Simulation summary

[PBEsol] BaCdN2C2S2Cl2 (space group Pm, monoclinic), lattice parameters set to BaPbN2C2S2Cl2 values: mean NN distance = 1.875 Å, ⟨dNN⟩ (Cd site, 11-fold coordination) = 3.064 Å
[PET-MAD-S 1.6+D3(BJ) (machine-learned potential)] ScAlN2 (space group R-3m, rhombohedral) (remark: without LO-TO splitting): highest Γ-point phonon frequency = 736 cm-1
[PET-OMat-S (machine-learned potential)] zeta phase FeZn13: formation energy from the elements = -0.04 eV atom⁻¹
[r2SCAN] Pb2TiSnO6 (space group I4mm, tetragonal), +1.6% (001) biaxial strain: out-of-plane strain ε⊥ for the (001) orientation = -1.359 %
[PBE] MnCoPt3Pd3 (space group P-4m2, tetragonal): ρ_calc = 14.24 g cm⁻³, mean NN distance = 2.743 Å, unit-cell edge length a = 3.897 Å, c-axis length = 7.817 Å, ⟨dNN⟩ (Pd site, 12-fold coordination) = 2.754 Å
[PBEsol] VCoSi (space group Pnma, orthorhombic), -3% (001) biaxial strain: unit-cell edge length a = 5.715 Å, b-axis lattice constant = 3.414 Å, c-axis length = 6.918 Å, ρ_calc = 6.788 g cm⁻³, mean NN distance = 2.282 Å, shortest Co nearest-neighbour distance = 2.207 Å [experimental value: VCoSi (Pnma): a = 5.954, b = 3.596, c = 6.856 Å (293 K, diffraction, on the paper's own axes)]
[LAK] face-centered cubic Er: electronic DOS in a window of about ±0.2 eV centered on the Fermi energy = 8.168 states/eV per atom, spin polarization P close to the Fermi level = -81.49 %, largest atomic spin magnetic moment = 2.777 μ_B [experimental value: Er (phase not stated): ordered moment = 9 μB (for Er, 4.2 K, neutron diffraction)]
[MACE-MPA-0 (machine-learned potential)] Cu4In3ScO8 (space group P2/m, monoclinic): cell volume per atom = 14.1 Å^3/atom
[PBEsol] MgCdSnGeO6 (space group R3, rhombohedral): electron band mass = 0.23 m₀
[PET-OMat-S (machine-learned potential)] Nb2CoGaS2 (space group Pm, monoclinic) (remark: without LO-TO splitting): highest Γ-point phonon frequency = 400 cm-1
[LDA] Cu2GaAlS4 (space group I-4, tetragonal): formation energy from the elements = -0.80 eV atom⁻¹
[PBEsol] zinc-blende GaSb (space group F-43m): K0 = 50 GPa [experimental value: bulk modulus = 56 GPa (polycrystal, 298 K)]
[r2SCAN+rVV10] TeMo3O12 (space group Pm, monoclinic): formation energy from the elements = -1.70 eV atom⁻¹
[r2SCAN] Ga3Al3N4As2 (space group Pmm2): formation energy from the elements = -0.65 eV atom⁻¹
[optB88-vdW] ZrSe2 (space group Fm-3m, cubic): Fermi-surface average of vF = 2.953 10⁵ m/s, single-crystal elastic constant C11 = 166.4 GPa, single-crystal elastic constant C12 = 48.50 GPa, single-crystal elastic constant C44 = -5.94 GPa
[SevenNet-0 (machine-learned potential)] TaC (space group P-62m, hexagonal): G_Hill = 82.57 GPa, polycrystalline Young's modulus (Hill) = 227.5 GPa, single-crystal elastic constant C11 = 390.7 GPa, single-crystal elastic constant C12 = 273.7 GPa, single-crystal elastic constant C13 = 238.9 GPa, single-crystal elastic constant C33 = 517.0 GPa [experimental value: TaC (B1, Fm-3m): shear modulus = 220 GPa (300 K); TaC (Fm-3m): Young's modulus = 560 GPa]